Computed values

We ran DD-RSH-CAM on Sn$_2$O$_3$H$_2$ (space group R-3, rhombohedral) and found that its calculated smallest direct gap is 5.271 eV and its median energy of the optical transitions is 11.83 eV.

We ran CAM-B3LYP on ScSiS$_3$ (space group R-3, rhombohedral) and found that its calculated smallest direct gap is 5.048 eV.

We ran DD-r2SCANH on Cu$_4$Al$_2$InBS$_8$ (space group C2, monoclinic) ((001)-plane biaxial strain: -1%) and found that its calculated smallest direct gap is 2.723 eV.

When Hf$_2$SnS$_6$ (space group P-3m1, trigonal) is calculated with r2SCAN, the calculated smallest direct gap is 2.080 eV.

When Sr$_2$BO$_3$Br (space group P321, trigonal) is calculated with AM05, the calculated smallest direct gap is 3.050 eV.

We ran r2SCAN0 on Nb$_2$O$_5$ (space group Pbam, orthorhombic) and found that its calculated smallest direct gap is 5.068 eV. Experimentally, Nb2O5 (orthorhombic, Pbam) has a band gap of 3.5 eV.

When HfZrTi$_2$S$_4$Se$_4$ (space group C2/m, monoclinic) (at 1 GPa) is calculated with HSE06+D3(BJ), the calculated smallest direct gap is 0.217 eV.

We ran HSE12s on hexagonal LiO (space group P6$_3$/mmc, hexagonal) (initially P63/mmc) and found that its calculated smallest direct gap is 4.944 eV. Experiment gives it an optical gap of 3.0 eV (powder, 295 K, UV/Vis diffuse reflectance).

When Pb$_7$Se$_3$Te$_4$ (space group R3m, rhombohedral) is calculated with PBEsol, the calculated smallest direct gap is 0.443 eV.

We ran PBEsol on AlGaTe3 (space group Pmm2) and found that its calculated smallest direct gap is 0.298 eV.

When CdAl$_4$P$_4$S (space group R3m, rhombohedral) is calculated with r2SCAN, the calculated smallest direct gap is 2.866 eV.

When Bi2Sb2STe5 (space group P2/m) (+1.5% biaxial strain in the (001) plane, other dimensions held) is calculated with PBEsol+D3(BJ) (remark: doubtful: the gap is so narrow that the bands may be crossed or inverted), the calculated smallest direct gap is 0.058 eV.

When Cs$_2$K$_4$I$_5$Br (space group Amm2, orthorhombic) (sheared by +1.8% between the [001] and [010] axes) is calculated with HSE06, the calculated smallest direct gap is 4.779 eV, the hole mass (harmonic mean over directions) is 1.209 m_e, the energy relative to the unstrained cell is 0.118 meV/atom and the shear stress is 0.054 GPa.

We ran B3LYP on BaNb$_2$O$_6$ (space group Pmma, orthorhombic) (+2.4% biaxial strain parallel to (001), zero out-of-plane strain) and found that its calculated smallest direct gap is 4.019 eV. When unstrained BaNb2O6 (C2221) is measured, the band gap is 3.77 eV (powder, diffuse reflectance).

When MgPb2SeTe2 (space group Immm) is calculated with r2SCAN, the calculated smallest direct gap is 1.334 eV.

We ran HSE06+D3(BJ) on C$_{52}$H$_{46}$O$_4$ (space group P-1, triclinic) (at 1 GPa) and found that its calculated smallest direct gap is 2.651 eV.

When C$_5$H$_8$Se$_3$ (space group C2/c, monoclinic) (in the C$_5$H$_8$Te$_3$ lattice) is calculated with HSE06+D3, the calculated smallest direct gap is 2.771 eV and the hole mass (harmonic mean over directions) is 3.524 m_e.

We ran HSE06+D3(BJ) on C$_6$H$_6$O$_7$ (space group P2$_1$2$_1$2$_1$, orthorhombic) and found that its calculated smallest direct gap is 6.306 eV.

We ran HSE06 on Sr2AuAsO6 (space group C2/m) (+1.5% biaxial strain in the (010) plane) and found that its calculated smallest direct gap is 3.230 eV, its energy relative to the unstrained cell is 3.824 meV/atom and its mean in-plane stress, positive in tension is 3.293 GPa.

When In$_6$N$_5$As (space group P31m, trigonal) (uniaxial strain ∥ [11-20]: -0.8%) is calculated with HSE06, the calculated smallest direct gap is 0.333 eV.

We ran CAM-B3LYP on C5H3ClN2O2 (space group P1) (at 4 GPa) and found that its calculated smallest direct gap is 6.479 eV.

We ran HSE06 on Ga$_2$SnGeO$_7$ (space group Cm, monoclinic) and found that its calculated smallest direct gap is 3.859 eV.

We ran DD-RSH-CAM+SOC on SnPt$_2$S$_3$Se$_3$ (space group P3m1, trigonal) (-2.4% biaxial strain parallel to (0001), zero out-of-plane strain) and found that its calculated smallest direct gap is 1.514 eV.

When C$_6$H$_{11}$NO$_5$ (space group P1, triclinic) (uniaxial strain ∥ [010]: +1%) is calculated with HSE06+D3(BJ), the calculated smallest direct gap is 6.780 eV.